DFT results

[PBEsol] Sr2SnO4 in I4/mmm, on the lattice of Sr2TiO4: frequency of the lowest Γ-point optical mode (negative values denote imaginary frequencies) = 119.5 cm⁻¹, average high-frequency dielectric constant = 3.904, long-wavelength index of refraction (isotropic average) = 1.976, Δn (n_e − n_o) = 0.040
[LDA] chalcopyrite ZnGeAs2: V/N = 21.8 Å³/atom [measured: volume = 22.40 Å³/atom (diffraction)]
[r2SCAN] W7Co in Im-3m (remark: doubtful: it includes the strain energy of another functional's geometry): heat of formation = 0.11 eV/atom
[AM05] rhombohedral Hf5AlSiC3 in R3m, rhombohedral (remark: doubtful: it includes the strain energy of another functional's geometry): heat of formation = -0.83 eV/atom
[MACE-MPA-0 (machine-learned potential)] rhombohedral Mg2AsCl in R3m, rhombohedral (remark: doubtful: it relaxed to a cell whose proportions differ from the given one's by over 8%): frequency of the lowest Γ-point optical mode (negative values denote imaginary frequencies) = 51.75 cm⁻¹
[PET-MAD-S 1.6 (machine-learned potential)] orthorhombic CdSb2 in Pna21, orthorhombic: polycrystalline shear modulus in the Voigt-Reuss-Hill approximation = 15.67 GPa, E_Hill = 41.38 GPa, ν_H = 0.321, polycrystalline P-wave velocity = 3.281 km/s, polycrystalline transverse sound velocity = 1.685 km/s, Debye temperature Θ_D from the average sound velocity = 170.6 K
[PBE] CuPt7 in Fm-3m (remark: doubtful: it includes the strain energy of another functional's geometry): heat of formation = -0.06 eV/atom
[r2SCAN] monoclinic Ta5TiC2N4 in Cm, monoclinic: electronic density of states near the Fermi level (within about 0.4 eV) = 0.312 states/eV per atom
[HSE06@PBE] BiInSe3, 2D slab, biaxial in-plane strain ε = +0.8% (remark: doubtful): ionization energy = 6.55 eV
[PBE] tetragonal Sc5N4P in I4/m, tetragonal, (001) in-plane biaxial strain of +0.75%: electronic density of states near the Fermi level (within about 0.2 eV) = 0.063 states/eV per atom, E(ε) − E(0) = 1.576 meV atom⁻¹, avg. in-plane stress (+ = tension) = 2.733 GPa
[rSCAN] cubic Ba3WO6 in Fm-3m, cubic: computed minimum direct band gap = 3.161 eV
[r2SCAN] orthorhombic VSi in Pnma, orthorhombic: electronic density of states near the Fermi level (within about 0.4 eV) = 0.770 states/eV per atom, relative energy vs. the Cmmm polymorph = -91.45 meV atom⁻¹
[PW91] hexagonal Ba2CuS3 in P-6, hexagonal (remark: doubtful: it includes the strain energy of another functional's geometry): heat of formation = -1.23 eV/atom
[r2SCAN] Os in P63/mmc, at 7.5 GPa: dilatation ΔV/V = -1.643 %
[PBE] rutile HfO2, under uniaxial strain of +3.6% in the [100] direction: computed band gap E_g = 4.02 eV [measured: HfO2 (phase not stated): band gap = 6.0 eV (gate oxide)]
[PET-OMat-S (machine-learned potential)] rocksalt ScN in Fm-3m, cubic (remark: without LO-TO splitting): highest optical phonon frequency at Γ = 278 cm⁻¹ [measured: ScN (Fm-3m): highest zone-centre phonon = 340.7 cm⁻¹ (film, spectroscopic ellipsometry)]